Computed values

Formula & Symmetry & System & Functional & Remark & Result & experimental value \\
\hline
GaN₃Sr₃ & #176 & - & DFT (PBE) & doubtful: it includes the strain energy of another functional's geometry & ΔHf -0.65 eV/atom & - \\
Ni & - & - & DFT-LDA & - & volume 10.0 A^3/atom & volume = 10.94 Å³/atom (293 K, diffraction) \\
thortveitite-type As₂Mg₂O₇ & #12 & (110) surface plane, 15.3 Å thick film & DFT (PBEsol) & doubtful: the cells may differ in a second way, such as a distortion that only some of them made, so their differences needn't come from the stated change & theoretical bandgap energy 3.23 eV & - \\
CdPbSSe & #160 & - & DFT (PBEsol) & - & cell parameter a 4.091 Å; lattice parameter c 22.95 Å; crystallographic density Dx 6.449 g/cm³; average nearest-neighbor distance 2.646 Å; smallest interatomic separation 2.547 Å & - \\
C₂NbTa & #51 & Nb-site Pb, substitution level 1/8 & RPBE & doubtful: it includes the strain energy of another functional's geometry & energy of substitution 7.62 eV & - \\
Al₅CuMoW & #123 & W-site Cr, substitution level 1/4 & DFT (PBEsol) & - & DOS within ~0.4 eV of EF 0.222 states/eV per atom & - \\
MoO₈TiV₂ & #2 & - & DFT (PBEsol) & - & ΔHf -2.46 eV/atom & - \\
AsCo₂Ga & - & (001) thin film, thickness t ≈ 9 Å (ordered-cell indices), Ni substitution at the outermost Co sites & DFT (PBEsol) & - & work function 4.67 eV & - \\
B-O₅Ta₂ & - & (001) surface plane, 5.4 Å thick film & HSE06@PBE & - & theoretical bandgap energy 4.48 eV & bulk O5Ta2 (phase not stated): band gap = 3.9 eV \\
HfTiW4 & F-43m & - & r2SCAN meta-GGA & - & DOS within ~0.4 eV of EF 0.441 states/eV per atom & - \\
AsF₆Rb & #148 & - & PET-MAD-S 1.6+D3(BJ) (machine-learned potential) & - & volume 14.6 A^3/atom & - \\
Al₃BiO₆ & #146 & - & DFT (PBEsol) & - & compression modulus 187 GPa & - \\
BiSbTe2 & P3m1 & neutral Sb vacancy (site 3 of 3), 36-atom cell & PBE+D3 & doubtful: the moment doesn't fit the electron count, so bands are partly filled on this k-mesh & theoretical energy of the lowest unoccupied state relative to the highest occupied state 0.000 eV & - \\
L12 Pd₃Ti & - & - & SevenNet-l3i5 (machine-learned potential) & - & volume 15.2 A^3/atom & volume = 13.94 Å³/atom (diffraction) \\
GaS₃Sc & #156 & 2D sheet, thickness 1 layer & HSE06 hybrid DFT & - & theoretical smallest direct gap 2.012 eV & - \\
CsCaCl3 & Cmmm & neutral Ca vacancy, under -1.5% of biaxial strain in the (110) plane (on the ordered crystal's own axes), 30-atom cell, from the pure elements & r2SCAN meta-GGA & doubtful: it includes the strain energy of another functional's geometry & defect formation energy 10.87 eV & - \\